DFT results

MACE-MPA-0 (machine-learned potential) predicts that NbRu2Al (Fm-3m) has a cell volume per atom of 14.9 Å3/atom. Experimentally, it has a volume of 14.43 Å³/atom (diffraction).

PET-OMAD-S (machine-learned potential) gives zinc-blende AlSb a cell volume per atom of 29.2 Å3/atom. Experiment gives AlSb (F-43m) a volume of 28.86 Å³/atom (diffraction).

MACE-MPA-0 (machine-learned potential) gives TiAl3O6 (R3) a cell volume per atom of 9.2 Å3/atom.

PET-OMat-S (machine-learned potential) gives TaWN2 (Imm2) a cell volume per atom of 10.7 Å3/atom.

DFT-PBEsol predicts that CoCu2 (C2/m) has a cell volume per atom of 11.0 Å3/atom.

CHGNet 0.3.0 (machine-learned potential) predicts that LaCo2Ge2 (I4/mmm) has a cell volume per atom of 17.2 Å3/atom.

DFT-PBE predicts that fluorite-type CoSi2 (Fm-3m) has a cell volume per atom of 12.8 Å3/atom. In experiments on CoSi2 (Fm-3m), the volume is 12.87 Å³/atom (diffraction).

DFT-PBE gives TiAl2 (Cmmm) a cell volume per atom of 16.0 Å3/atom. Experimentally, TiAl2 (Cmmm) has a volume of 16.09 Å³/atom (diffraction).

DFT-PBE gives Zr2Au (I4/mmm) a cell volume per atom of 21.3 Å3/atom. When Zr2Au (I4/mmm) is measured, the volume is 20.52 Å³/atom (diffraction).

DFT (r2SCAN) predicts that SiC3 (Cc) has a cell volume per atom of 7.4 Å3/atom.

DFT-PBEsol predicts that chalcopyrite ZnGeAs2 has a cell volume per atom of 23.0 Å3/atom. In experiments on ZnGeAs2 (I-42d), the volume is 22.40 Å³/atom (diffraction).

DFT-PBEsol predicts that IrCo6 (R-3) has a cell volume per atom of 10.9 Å3/atom.

r2SCAN+D3(BJ)-ATM predicts that Sn3ZnO4 (Pmm2) has a cell volume per atom of 17.2 Å3/atom.

MACE-MPA-0 (machine-learned potential) predicts that Mg (Cmcm) has a cell volume per atom of 22.8 Å3/atom. Experimentally, Mg (P63/mmc) has a volume of 23.79 Å³/atom (diffraction).

PET-OMAD-S (machine-learned potential) gives C54 TiGe2 (Fddd) a cell volume per atom of 15.5 Å3/atom. Experiment gives TiGe2 (Fddd) a volume of 15.97 Å³/atom (diffraction).

DFT-PBE predicts that Fe2CoPt2MnNi2 (C2/m) has a cell volume per atom of 12.8 Å3/atom.

DFT-PBE gives InCu3O2 (P2) a cell volume per atom of 16.0 Å3/atom.

DFT (r2SCAN) predicts that bcc Fe has a cell volume per atom of 11.7 Å3/atom. Experimentally, Fe (Im-3m) has a volume of 11.64 Å³/atom (10 K, diffraction).

MACE-MPA-0 (machine-learned potential) predicts that Li4Mg4As3P (P-43m) has a cell volume per atom of 19.5 Å3/atom.

DFT-PBEsol gives Ga3Al2Sb5 (Imm2) a cell volume per atom of 28.9 Å3/atom.

DFT-PBEsol gives zinc-blende ZnSe a cell volume per atom of 22.4 Å3/atom. When it is measured, the volume is 22.76 Å³/atom (diffraction).

MACE-MPA-0 (machine-learned potential) gives HfWO4 (Cmmm) (remark: doubtful: it relaxed to a cell whose proportions differ from the given one's by over 8%) a cell volume per atom of 12.7 Å3/atom.

SevenNet-l3i5 (machine-learned potential) gives YIn2N3 (Immm) a cell volume per atom of 13.7 Å3/atom.

DFT-PBEsol predicts that PtNi3 (P4/mmm) has a cell volume per atom of 11.7 Å3/atom.